Calculated properties

crystal & symmetry & system & method & remark & result & measured \\
\hline
Ag6Ge2O7 & P21 & - & HISS & - & theoretical E$_{g}$ 1.93 eV & - \\
GeO (germanium(II) oxide) & Pmma & - & mBEEF & doubtful & median optical transition energy 1.176 eV & - \\
RbBeP & P6$_{3}$/mmc & - & PBEsol & - & conduction-band effective mass 0.33 m_e & - \\
Mg$_{2}$MoO$_{5}$ & Cmcm & at 5 GPa & r²SCAN & - & a-axis length 3.811 Å; b 9.780 Å; unit cell dimension c 9.778 Å; ρ 4.093 g/cm³; mean nearest-neighbour distance 1.911 Å; minimum first-shell distance around Mg 1.973 Å & - \\
La$_{5}$SeP$_{4}$ & R$\bar{3}$m & - & AM05 & doubtful: it includes the strain energy of another functional's geometry & heat of formation -1.66 eV atom⁻¹ & - \\
AgZn$_{5}$Ga$_{4}$ & R$\bar{3}$m & - & PBEsol & - & heat of formation 0.02 eV atom⁻¹ & - \\
Co$_{2}$VGeSi$_{2}$ & P4/mmm & - & LDA & - & net spin moment 0.00 μB per atom & - \\
Al5InP2As4 & P3m1 & +2% uniaxial strain along [1-100] & GFN1-xTB (tight binding) & - & E$_{strain}$ 1.948 meV per atom; σ (uniaxial, tension positive) 1.471 GPa & - \\
orthorhombic sodium tantalum oxide & Pnma & - & MACE-MPA-0+D3(BJ) (machine-learned potential) & - & heat of formation -2.87 eV atom⁻¹ & formation enthalpy = -1378 kJ/mol (orthorhombic perovskite, powder, 298 K, oxide melt solution calorimetry with thermochemical cycle) \\
TeAsI & P3m1 & - & PBEsol+D3(BJ) & - & bulk modulus B 38 GPa & - \\
PtPdSe$_{3}$S & Cm & - & rev-vdW-DF2 & doubtful: it relaxed to a cell whose proportions differ from the given one's by over 8% & volume per atom 21.7 Å³/atom & - \\
Ce$_{2}$GeCl$_{2}$ & P$\bar{3}$m1 & at 8 GPa & HSE06+D3(BJ) & - & maximum atom-resolved spin moment 0.975 μB & - \\
Hf$_{2}$VIn & P4/mmm & +1% biaxial strain in the (001) plane & LDA & - & spectral reflectance at 589 nm 51.87 %; refractive index at 589 nm 4.227; extinction coefficient κ (λ = 589 nm) 2.794; refractive index at 193 nm 1.177; extinction coefficient κ (λ = 193 nm) 2.059 & - \\
Mg2AlSbN4 & Pmn21 & +1.5% uniaxial strain along [001] & PET-OMat-S+D3(BJ) (machine-learned potential) & - & volume per atom 12.7 Å³/atom & - \\
zircon-type yttrium orthovanadate & - & - & SCAN+rVV10 & - & conduction-band effective mass 1.15 m_e & - \\
Ca$_{2}$V$_{3}$O$_{8}$ & C2/m & +1.5% biaxial strain in the (001) plane & N12 & - & net spin moment 0.23 μB per atom & - \\